Computed values

Crystal & Symmetry & Case & Functional & Remark & Result & experiment \\
\hline
PbMg$_2$I$_6$ & R3m, No. 160 & uniaxial ε_[0001] = -2.4%, ε$_⊥$ = 0 & PBE+D3(BJ) & - & hole mass (harmonic mean over directions) 1.071 m_e; energy relative to the unstrained cell 1.592 meV/atom; uniaxial stress, positive in tension -0.617 GPa & - \\
ordered Mg$_{0.25}$Zn$_{0.75}$O & P3m1, No. 156 & +1.5% [0001] uniaxial strain & LDA & - & volume 12 Å³/atom & - \\
EuZn$_2$Ge$_2$ & I4/mmm, No. 139 & at 0.5 gigapascals & MACE-MPA-0 (machine-learned potential) & - & volume 20 Å³/atom & - \\
AlB$_5$P$_6$ & P-62m, No. 189 & at 2 gigapascals & PBE0@PBE & - & theoretical band gap 1.1 eV & - \\
CoP$_4$ & Immm, No. 71 & at 12 gigapascals & PW91 & - & density of states within about 0.2 eV of the Fermi level 0.478 states/eV per atom & - \\
Al$_3$Nb$_3$C$_4$ & P3m1, No. 156 & - & rev-vdW-DF2 & doubtful: the average over energy may be far from the value at the Fermi level itself, and can even change the other way & density of states within about 0.2 eV of the Fermi level 0.571 states/eV per atom & - \\
CeCuBi & F-43m, No. 216 & - & PBEsol & - & magnetic moment 0.1 μB/atom & - \\
VO$_2$ & Pmc2$_1$, No. 26 & under biaxial strain of +1.5% in the (001) plane & PET-OMat-S (machine-learned potential) & not the ground state & volume 11 Å³/atom & unstrained VO2 (P21/c): volume 9.84 Å³/atom (diffraction) \\